Simulation summary

With PBE0, we obtain for HfAuIn [F4̄3m] a computed band gap of 1.24 eV.
With r2SCAN, we obtain for ordered Mg₀.₈Zn₀.₂Te [I4̄m2] a D_calc of 4.071 g cm⁻³, an avg. NN distance rNN of 2.759 Å, a lattice parameter a of 4.511 Å, a lattice parameter c of 32.09 Å and a mean bond length between the Te site and its 4 nearest neighbours of 2.769 Å.
With rVV10, we obtain for AgAuCl₄ [C2/c] ((001)-plane biaxial strain: +2%) (remark: without LO-TO splitting) an ω_max(Γ) of 319 cm^-1.
Calculations on Fe₂NiPb [F4̄3m] with r2SCAN yield a V/N of 14.3 Å³ per atom.
Calculations on ZnGePAs [R3m] (external pressure of 1 GPa) with OFR2 yield a V/N of 20.8 Å³ per atom.
With r2SCAN, we obtain for LaCaCu₂Ga₂ [P3̄m1] (in the SrCaCu₂Ga₂ lattice) an avg. NN distance rNN of 2.733 Å and a mean bond length between the La site and its 12 nearest neighbours of 3.260 Å.
Calculations on LaNi₄Zn [Cmmm] (in the LaPd₄Zn lattice) with r2SCAN yield an avg. NN distance rNN of 2.646 Å and a mean first-shell distance ⟨R⟩ for the Ni site of 2.809 Å.
With HSE06, we obtain for Ti₄TaRu₃Al₂ [P4mm] (remark: doubtful: it includes the strain energy of another functional's geometry) an E_f of -0.60 eV per atom.
Calculations on LaAl3 [Pmmn] with SOGGA yield an E_f of -0.38 eV per atom. Experiment gives LaAl3 (P63/mmc) a formation enthalpy of -176 kJ/mol, or -0.456 eV/atom (powder, direct calorimetry).
Calculations on Mn2HgSeTe2 [Cm] with HSE06 (remark: not the ground state) yield a total magnetic moment per atom of 1.67 μB per atom.
With PBEsol+D3(BJ), we obtain for CaCu₄Cd [F4̄3m] a DOS near EF (about ±0.2 eV) of 0.584 states/eV per atom.
With r2SCAN, we obtain for Be₃CdTe₄ [P4̄3m] a D_calc of 5.264 g cm⁻³, an avg. NN distance rNN of 2.528 Å, a lattice parameter a of 5.896 Å and a mean bond length between the Be site and its 4 nearest neighbours of 2.497 Å.
With LDA, we obtain for FePtPdCu [F222] a total magnetic moment per atom of 0.95 μB per atom.
Calculations on Al₂B₃P₄As [R3m] with r2SCAN yield an E_f of -0.28 eV per atom.
With SevenNet-0 (machine-learned potential), we obtain for Ag3AuCu2Sn2 [Amm2] an isotropic shear modulus μ (Hill approximation) of 10.30 GPa, a modulus of elasticity (Hill average) of 29.69 GPa, a Voigt-Reuss-Hill Poisson ratio ν_VRH of 0.442, a speed of sound (longitudinal, polycrystalline) of 3.102 km/s, a vt (polycrystal) of 1.002 km/s and a ΘD (elastic) of 129.8 K.
Calculations on spinel CdIn₂O₄ with r2SCAN yield a lattice parameter a of 9.201 Å, a D_calc of 6.925 g cm⁻³, an avg. NN distance rNN of 2.188 Å, a min. O–1NN distance of 2.186 Å and a maximum first-shell bond length around oxygen of 2.201 Å. As measured, CdIn2O4 (Fd-3m) has a = 9.167 Å (spinel) and a density of 6.92 g/cm³ (spinel, powder).
With optB88-vdW, we obtain for Ti₃Sn [Pm3̄m] a computed band gap of 0.00 eV.
Calculations on HfTi5Mo2Ga4 [C2/m] with PBEsol yield a DOS near EF (about ±0.4 eV) of 0.587 states/eV per atom, an isotropic shear modulus μ (Hill approximation) of 63.25 GPa, a modulus of elasticity (Hill average) of 166.0 GPa, a maximum phonon frequency at Γ (simulation cell) of 303.5 cm^-1, an enthalpy of mixing ΔH_mix from the Cmmm end members Ti₃MoGa₂ and Hf₃MoGa₂ of 31.29 meV per atom and a Voigt-Reuss-Hill Poisson ratio ν_VRH of 0.312.
Calculations on Cs2NaInF6 [Fm-3m] with PBEsol yield a D_calc of 4.915 g cm⁻³, an avg. NN distance rNN of 2.328 Å, a lattice parameter a of 8.877 Å and a mean bond length between the Cs site and its 12 nearest neighbours of 3.141 Å. As measured, it has a density of 4.87 g/cm³ (K2NaCrF6 type, X-ray density) and a = 8.905 Å (diffraction).
With r2SCAN+SOC, we obtain for CuTi₂P₃ [P4̄m2] a DOS near EF (about ±0.4 eV) of 0.455 states/eV per atom.
Calculations on Na₂TlBiI₃Br₃ [P1] with PBEsol (remark: doubtful) yield an effective mass of electrons of 0.89 mₑ.
With r2SCAN, we obtain for SrPdO₃ [P6₃mc] a hole conductivity effective mass (directional harmonic mean) of 2.409 mₑ.
With revPBE0+SOC, we obtain for ordered GaP₀.₅Sb₀.₅ [R3m] ((0001) in-plane biaxial strain of +2.4%, no out-of-plane cell relaxation) a computed min. direct gap of 0.517 eV, an energy difference ΔE with respect to the unstrained lattice of 13.44 meV per atom and a direction-averaged in-plane stress σip (positive for tension) of 3.424 GPa.
With r2SCAN+D3(BJ), we obtain for InGaSTe [P-3m1] (-0.5% biaxial strain in the (0001) plane) a V/N of 27.9 Å³ per atom.
With r2SCAN+SOC, we obtain for ordered In₀.₅Ga₀.₅As [P4/nmm] (remark: doubtful) a DOS near EF (about ±0.4 eV) of 0.341 states/eV per atom.
With r2SCAN, we obtain for Ga₂NAs [R3m] a bulk resistivity at room temperature of 48.8 micro-ohm cm.
Calculations on NbMn [Pm3̄m] with HSE06 yield a DOS near EF (about ±0.2 eV) of 0.237 states/eV per atom, an average Fermi velocity of 8.566 10⁵ m/s, an isotropic shear modulus μ (Hill approximation) of 128.0 GPa, a modulus of elasticity (Hill average) of 325.0 GPa, an elastic stiffness constant C11 of 476.7 GPa and an elastic stiffness constant C12 of 114.6 GPa.
With PBEsol, we obtain for CdO [Pm3̄n] an incompressibility of 85 GPa. As measured, CdO (Fm-3m) has a bulk modulus of 147 GPa (powder, high-pressure X-ray diffraction).
With HSE06, we obtain for C15 TiCo₂ [Fd3̄m] ((110)-plane biaxial strain: +3%) a computed band gap of 0.00 eV.
With PBEsol, we obtain for TiZn₂Sb [I4̄m2] a lowest optical phonon frequency at Γ (imaginary shown as negative) of 92.33 cm^-1, a ρab (phonon-limited, 300 K) of 21.56 micro-ohm cm, a phonon-limited resistivity along the c axis at 300 K of 31.68 micro-ohm cm, a λ of 0.285 and an average distance an electron travels between collisions at 300 K of 7.074 nm.
With r2SCAN, we obtain for Sr₃Ti₂SnO₉ [P3̄m1] (-1.2% uniaxial deformation along [112̄0]) an energy difference ΔE with respect to the unstrained lattice of 1.560 meV per atom and a uniaxial stress (tension positive) of -3.363 GPa.
With B3PW91, we obtain for NaYO2 [R3m] a computed min. direct gap of 5.998 eV.